Computed values

We ran rVV10 on a sheet of Ta2Te2Se in C2/m (1 layer) and found that its density of states within about 0.2 eV of the Fermi level is 0.468 states/eV per atom. When Ga8S8TeSe3 in Pmm2, No. 25 is calculated with PBEsol+D3(BJ) (remark: doubtful: it includes the strain energy of another functional's geometry), the formation energy is -0.72 eV per atom. We ran SevenNet-0+D3(BJ) (machine-learned potential) on a CsC2N5(001) slab in C2/c, No. 15 (film 6.0 angstroms in thickness) and found that its surface energy is 0.12 J/m². When the (110) surface of AgCu6 in Immm (4.2 Å film) is calculated with LDA, the theoretical band gap is 0.00 eV. We ran r2SCAN on substitutional O on the N site in RhCo3N in Pm-3m, No. 221 (sublattice concentration 1/8) and found that its lattice constant a is 3.765 Å, its mean distance from the doped site to its 6 nearest neighbours is 1.929 Å and its change in volume per atom is 0.213 %. When substitutional Al on the Fe site in MnFe in P-6m2, No. 187 (sublattice concentration 1/18) is calculated with PBEsol, the substitution energy is 0.06 eV. When Li2PdBr6 in P-31m, No. 162 is calculated with PBEsol+DMFT, the largest lasting moment of a d shell in the paramagnet is 0.016 μB and the largest instantaneous moment of a d shell is 1.004 μB. We ran r2SCAN on a (11-20) slab of KPtF6 (potassium hexafluoroplatinate(V)) in R-3, No. 148 (film 7.4 angstroms in thickness) and found that its work function is 8.73 eV. Experiment gives PbO2 (Pbcn) a volume of 13.49 Å³/atom (diffraction). We ran PBEsol+D3(BJ) on α-lead(IV) oxide in Pbcn, No. 60 and found that its volume is 13.4 Å³ per atom. We ran r2SCAN+SOC on a neutral N interstitial defect in BaPd2Bi3 in R-3m, No. 166 (24-atom supercell, referenced to the pure elements) (remark: doubtful: it includes the strain energy of another functional's geometry) and found that its formation energy is 3.44 eV. We ran PET-OMAD-S (machine-learned potential) on substitutional Li on the Hg site in Cd2HgZnTe4 in R3m, No. 160 (sublattice concentration 1/4) and found that its substitution energy is -0.98 eV. We ran HSE12s on a neutral La vacancy in La2RuNi3Si4 in P-4m2 (30-atom cell) and found that its density of states within about 0.4 eV of the Fermi level is 0.328 states/eV per atom.